First-principles data

lead aluminum niobium oxide (Pb2AlNbO6) (Fm-3m, cubic) by AM05 -> computed minimum direct band gap 2.658 eV
magnesium scandium aluminum oxide (Mg2ScAl3O8) (Cm, monoclinic) by MACE-MPA-0 (machine-learned potential) -> volume per atom 9.4 Å³/atom
PbCdSe2 (R-3m) by PET-MAD-S 1.6 (machine-learned potential) -> K_0 58 GPa
Ta-Ru-Al compound Ta2RuAl3 (P63/mmc, hexagonal) by r²SCAN -> density of electronic states g(E) within roughly 0.4 eV on either side of the Fermi level 0.602 states/eV per atom
AgIn5S4Se4 (P-42m, tetragonal) by r²SCAN (remark: without LO-TO splitting) -> highest optical phonon frequency at Γ 321 cm-1
Ca-Al-La-Ag compound CaAlLaAg (P4mm, tetragonal) by r²SCAN -> volume per atom 26.5 Å³/atom
In4NP3 (R3m, rhombohedral) by HSE06 -> density of electronic states g(E) within roughly 0.2 eV on either side of the Fermi level 0.029 states/eV per atom
Ta-Cu-Ag-Al compound Ta2CuAgAl2 (C2/m, monoclinic) by r²SCAN+D3(BJ) -> volume per atom 15.0 Å³/atom
scandium selenide (Sc2Se3) (R-3c, rhombohedral) by GGA-PBEsol (remark: doubtful) -> mean high-frequency relative permittivity 10.78, Tr(κ_L)/3 at room temperature 3.994 W/(m·K), κ_L (⊥ c, 300 K) 3.283 W/(m·K), c-axis phonon thermal conductivity κ_ph at room temperature 5.414 W/(m·K), average κ_L at room temperature (isotopically pure) 4.047 W/(m·K), long-wavelength refractive index n_∞ averaged over polarisation directions 3.283
CaYC4 (Cmmm) by GGA-PBEsol -> min. optical phonon freq. at Γ (imag. as negative) 95.27 cm-1
sodium hafnium zirconium nitride (Na2Hf3ZrN6) (Cm, monoclinic) by GGA-PBEsol -> Voigt–Reuss–Hill shear modulus 90.53 GPa, Young's modulus (Voigt–Reuss–Hill average) 223.9 GPa, largest normal-mode wavenumber at the simulation cell's Brillouin-zone center 669.3 cm-1, E_mix (ref. NaHf2N3 and NaZr2N3, both P-3m1) 0.541 meV/atom, Hill-averaged Poisson ratio 0.237, polycrystalline P-wave velocity 5.599 km/s
Ba5Ta4O15 (P-3m1), +0.8% uniaxial strain along [1-100] by r²SCAN50 -> volume per atom 14.1 Å³/atom [expt.: unstrained Ba5Ta4O15 (P-3m1): volume 14.23 Å³/atom (diffraction)]